According to r²SCAN, the neutral arsenic self-interstitial (As$_{\mathrm{i}}$) in Fr$_3$As (P6$_3$/mmc, No. 194) (periodic cell with 24 atoms) has a near-Fermi-level density of states (DOS, window half-width ≈ 0.4 eV) of 1.132 states/eV per atom.
According to DD-RSH-CAM, In2GaAlO6 (R-3) has a calculated E$_{gap}$ of 4.67 eV.
At the r²SCAN+SOC level, a (001)-oriented surface of LaVO$_4$ (I4$_1$/a, No. 88) (8.9-Å-thick slab) shows a calculated E$_{gap}$ of 3.39 eV. When LaVO4 (P21/c) is measured, the optical gap is 3.4 eV (roughly, from a Tauc plot that assumes an indirect gap, at room temperature, by diffuse reflectance, on a polycrystal).
At the r²SCAN+rVV10 level, the (010) surface of SnGe5 (P21/m) (8.2 Å film, hydrogen-capped) shows a VBM depth below vacuum of 4.56 eV.
At the LDA level, a substitutional lithium impurity at the tin site (LiSn) in Cd$_3$SnSe$_4$ (I$\bar{4}$2m, No. 121) (1-in-4 replacement) shows a calculated largest spacing between adjacent energy levels near the Fermi level of 0.699 eV and a calculated occupied-unoccupied gap of 0.000 eV.
At the SG4 level, Hf substituting for Ta (14-fold site) in Ta8V (I4/mmm) (1 in 24) shows a near-Fermi-level density of states (DOS, window half-width ≈ 0.4 eV) of 1.411 states/eV per atom.
According to LDA, As substituting for Ge (site 1 of 2) in Si3CGe2 (P3m1) (1 in 8) has a near-Fermi-level density of states (DOS, window half-width ≈ 0.4 eV) of 0.144 states/eV per atom.
According to vdW-DF3-opt2, YScTi2V2Ir4 (C222) has an average volume per atom of 18.0 Å^3/atom.